Compound & Symmetry & Case & Functional & Remark & m$_e$* [m_0] & experimental value \\
\hline
SnSiO$_4$ & F$\bar{4}$3m & - & DFT (r2SCAN) & - & 0.51 & - \\
strontium hexafluorotitanate & R$\bar{3}$m & - & vdW-DF2 & - & 5.55 & - \\
sodium cyanide & Cc & at 0.5 gigapascals & DFT-LDA & - & 0.85 & - \\
MgAl2Se4 & Ima2 & C2 order & DFT (PBEsol) & - & 0.20 & - \\
MgHg2ZnTe4 & P-4m2 & - & DFT (r2SCAN) & - & 0.07 & - \\
carbon dioxide & Pnma & at 1.5 gigapascals & HSE06+D3 & - & 0.76 & - \\
6H-SiC & P63mc & +0.75% shear strain between [1-100] and [11-20] & DFT (r2SCAN) & doubtful: the k-points may have missed a band edge, or a crossing of bands & 0.58 & unstrained SiC (6H, P63mc): electron mass = 0.69 m_e \\
ScY$_3$La$_2$Se$_9$ & P3m1 & - & MS1 & doubtful & 0.79 & - \\
SrSnZr2O6 & R3 & at 4 GPa & hybrid DFT (HSE06) & - & 0.74 & - \\
C$_5$H$_7$N$_{11}$O$_6$ & P$\bar{1}$ & at 1 gigapascals & vdW-DF-cx & doubtful & 5.26 & - \\
Cu4ZnCdSi2S4Se4 & P1 & +1% uniaxial strain along [010] & DFT (PBEsol) & - & 0.13 & - \\
zinc telluride & P6$_4$22 & - & DFT (PBEsol) & - & 0.06 & ZnTe (F-43m): electron mass = 0.13 m_e \\